First-principles data

## (001) Pd₃B surface (Pnma), 4.8 Å film
PBEsol results
mean nearest-neighbor separation: 2.042 Å
slab thickness d between the centres of the outermost atoms: 3.224 Å
separation of the closest pair of atoms: 2.018 Å

## WSSe (Cm), 2D sheet, 1 layer
r²SCAN+D3(BJ) results
conduction band minimum below the vacuum level: 3.70 eV

## In₃Al₂As₅ (Cm), neutral vacancy on the As sublattice (site 1 of 5), 30-atom cell, from the pure elements
MACE-MPA-0 (machine-learned potential) results
E_form: 2.13 eV

## Ti₄Si₃Ge (Fmmm), neutral vacancy on the Ti sublattice (site 2 of 2), 32-atom cell
LAK results
electronic density of states near the Fermi level (within about 0.4 eV): 0.592 states/eV per atom

## InS (P6₃/mmc), 2D sheet, 3 layers
PBEsol+D3 results
VBM depth below vacuum: 5.97 eV

## Pt₃TeSe₅ (P31m), Ga atom occupying a Pt lattice site, 1 in 9
rev-vdW-DF2 results
ΔE_sub: 0.06 eV

## BiSbTe₃ (R3m), 2D sheet, 2 layers
PBE0@PBE results
theoretical electronic band gap: 1.15 eV

## In₂Ga₂As₃Sb (R3m), Sn atom occupying an In lattice site (next to 4 As), 1 in 8
LDA results
remark: doubtful: it includes the strain energy of another functional's geometry
ΔE_sub: 0.65 eV

## antiperovskite Ca₃SnO, neutral vacancy on the Ca sublattice, 35-atom cell, from the pure elements
r²SCAN+rVV10 results
E_form: 2.59 eV

## (001) NaCl-type GdN surface, 4.9 Å film
SevenNet-0 (machine-learned potential) results
γ_surf: 0.74 J/m2

## hexagonal Laves phase TaCr₂, neutral vacancy on the Cr sublattice (site 1 of 2), 36-atom cell
PBEsol results
electronic density of states near the Fermi level (within about 0.4 eV): 0.974 states/eV per atom

## (112̄0) CdMgTe₂ surface (P3m1), 9.3 Å film
PBEsol results
VBM depth below vacuum: 5.70 eV

## Ba₂ZrSnO₆ (P4/mmm), neutral Cu interstitial, 30-atom cell, from the pure elements
PBEsol results
E_form: 4.64 eV

## HfSn₃S₂Se₆ (P3m1), I atom occupying a Se lattice site (site 3 of 6), 1 in 18
PBE+D3(BJ) results
a-axis length: 3.776 Å
lattice constant c: 24.18 Å
mean dopant-site bond length (CN = 3): 3.001 Å
per-atom volume change ΔV/V0: 1.325 %

## (010) Ta₂O₅ surface (Pmmn), 6.5 Å film
PBEsol results
conduction band minimum below the vacuum level: 3.73 eV
measured: Ta2O5 (phase not stated): electron affinity = 3.3 eV

## W3Se5S, sheet
LDA results
remark: doubtful
VBM depth below vacuum: 5.34 eV

## (110) cubic GaN surface, 9.5 Å film
PBEsol+D3(BJ) results
conduction band minimum below the vacuum level: 3.89 eV
measured: GaN (P63mc): electron affinity = 4 eV

## Mg₂Sn (P6̄2m)
LDA results
a-axis length: 5.606 Å
lattice constant c: 4.916 Å

## SiO₂ (Cc)
MACE-MPA-0 (machine-learned potential) results
mean atomic volume: 15.8 Å³/atom
measured: volume = 14.74 Å³/atom (diffraction)

## BaSrHfTiO₆ (F4̄3m), La atom occupying a Ba lattice site, 1 in 4
HSE06 results
theoretical width of the largest electronic gap close to EF: 3.994 eV
theoretical E_gap (HOMO-LUMO): 0.000 eV
cell spin magnetic moment: 1 μB
maximum spin magnetic moment on a single atom: 0.140 μB

## HfZr, (112̄0)-oriented slab, about 8 Å thick
PBEsol results
a-axis length: 5.054 Å
lattice parameter b: 5.494 Å
mean nearest-neighbor separation: 2.992 Å
height difference Δz between the highest and lowest atoms: 6.087 Å

## Co2Pd (I4/mmm), (110) surface, 5.6 Å film
PBE results
theoretical electronic band gap: 0.00 eV

## NbW₂CrP₂ (P4mm)
PBEsol results
electronic density of states near the Fermi level (within about 0.2 eV): 0.544 states/eV per atom

## Ni₂GeSi (Pmn2₁)
SevenNet-l3i5 (machine-learned potential) results
remark: without LO-TO splitting
maximum zone-center phonon frequency (no LO-TO splitting): 350 cm-1

## GaAlPSb (R3m), under -2.25% of biaxial strain in the (0001) plane (on the ordered crystal's own axes)
AM05 results
electronic density of states near the Fermi level (within about 0.4 eV): 0.059 states/eV per atom

## (100) V₂RuCoSi₂ surface (Pmn2₁), 3.7 Å film
RPBE results
theoretical electronic band gap: 0.00 eV

## cubic Mg₂Ge
r2SCAN results
a-axis length: 6.355 Å
crystal density: 3.138 g/cm3
mean nearest-neighbor separation: 2.752 Å
separation of the closest pair of atoms: 2.752 Å
measured: a = 6.385 Å (antifluorite), density = 3.08 g/cm³ (antifluorite)

## Sn₂Ge₂SeTe₃ (Cm)
LAK results
remark: doubtful: it includes the strain energy of another functional's geometry
formation energy from the elements: -0.07 eV per atom

## AlB2-type TiB₂ (P6/mmm)
PBEsol results
electronic density of states near the Fermi level (within about 0.4 eV): 0.129 states/eV per atom
intraband plasma frequency ωp (isotropic average): 3.611 eV
bare in-plane plasma frequency ωp,ab: 3.695 eV
free-carrier plasma energy in the c direction: 3.438 eV
ρ0λ averaged over transport directions: 22.39 10⁻¹⁶ Ω m²
resistivity–mean free path product in the basal plane: 20.79 10⁻¹⁶ Ω m²

## (112̄0) Li₄AgCuSb₂ surface (R3m), 9.2 Å film
r²SCAN+D4 results
conduction band minimum below the vacuum level: 3.00 eV

## (110) Na₂CdSi surface (F4̄3m), 7.4 Å film
PBE results
mean nearest-neighbor separation: 2.926 Å
slab thickness d between the centres of the outermost atoms: 7.844 Å
separation of the closest pair of atoms: 2.823 Å

## ZrMoS4 (Pmmn)
LDA results
lowest zone-centre optic mode frequency (negative when imaginary): 20.29 cm-1